Calculations on rhombohedral AgPdPtB (R3m) with PET-OMAD-S (machine-learned potential) yield an E_form of -0.1 eV per atom.
Calculations on a 2D sheet of monoclinic ordered Hf0.5Zr0.5STe (C2/m) (1 layer thick) with MS-PBEl (remark: doubtful: it includes the strain energy of another functional's geometry) yield an E_form of -1.2 eV per atom.
With MACE-MPA-0 (machine-learned potential), we obtain for tetragonal ordered ScTa0.5Nb0.5Ge (P-4m2) an E_form of -0.6 eV per atom.
With GGA-PBEsol, we obtain for Ti2V2C3 (C2/m) an E_form of -0.8 eV per atom.
Calculations on orthorhombic AgScSrSeTe2 (Cmcm) with PET-OMAD-S+D3(BJ) (machine-learned potential) yield an E_form of -1.2 eV per atom.
With HSE, we obtain for trigonal Mg5CaSe6 (P31m) an E_form of -1.5 eV per atom.
With PET-OMat-S (machine-learned potential), we obtain for RuZn2Si (P63/mmc) an E_form of -0.2 eV per atom.
Calculations on monoclinic ordered KTe0.5S1.5 (P2_1/c) with HSE (remark: doubtful: it includes the strain energy of another functional's geometry) yield an E_form of -0.8 eV per atom.
With HSE, we obtain for tetragonal CoTiGe2 (P4/nmm) (remark: doubtful: it includes the strain energy of another functional's geometry) an E_form of -0.3 eV per atom.
Calculations on LiNbSe3 (R-3) with r²SCAN yield an E_form of -1.0 eV per atom.
With r²SCAN, we obtain for tetragonal Zn11Sr (I4_1/amd) an E_form of -0.2 eV per atom.
With HSE, we obtain for tetragonal ZnAl3Mn4 (I4/mmm) (remark: doubtful) an E_form of -0.1 eV per atom.
Calculations on Ti2HfIr2CoAlGa (I212121) with OFR2 (remark: doubtful: it includes the strain energy of another functional's geometry) yield an E_form of -0.6 eV per atom.
Calculations on hexagonal NbZrHf2N4 (P-6m2) with r²SCAN+SOC (remark: doubtful: it includes the strain energy of another functional's geometry) yield an E_form of -1.7 eV per atom.
With GGA-PBEsol, we obtain for orthorhombic Ag3CuRbFr3 (Fmmm) an E_form of 0.4 eV per atom.
With vdW-DF2, we obtain for ScTi2Co3 (P4/mmm) (remark: doubtful: it includes the strain energy of another functional's geometry) an E_form of -0.4 eV per atom.
Calculations on monoclinic TlLa2NaSeS3 (Pm) with HSE yield an E_form of -1.8 eV per atom.
With GGA-PBEsol, we obtain for TaMn2Co3 (Cmmm) an E_form of -0.1 eV per atom.
In experiments on Al2BaO4 (P63), the formation enthalpy is -2324 kJ/mol (298 K, Kubaschewski's thermochemical tables). With GAM, we obtain for monoclinic Al2BaO4 (C2) an E_form of -2.6 eV per atom.
Calculations on cubic RhRuZrHf (F-43m) with MACE-MPA-0 (machine-learned potential) yield an E_form of -0.8 eV per atom.
Calculations on Ti4TaMn (C2/m) with PET-OMat-S (machine-learned potential) yield an E_form of -0.1 eV per atom.
With SCAN, we obtain for orthorhombic ordered In0.5Ga0.5Te0.5S0.5 (Ima2) (remark: doubtful: it includes the strain energy of another functional's geometry) an E_form of -0.4 eV per atom.
With r²SCAN, we obtain for orthorhombic ordered NbW0.5Mo1.5 (Cmmm) an E_form of -0.1 eV per atom.
When SnCu2Te3 (phase not stated) is measured, the formation enthalpy is -118.7 kJ/mol (298 K, EMF). Calculations on monoclinic SnCu2Te3 (Cc) with GGA-PBEsol yield an E_form of -0.1 eV per atom.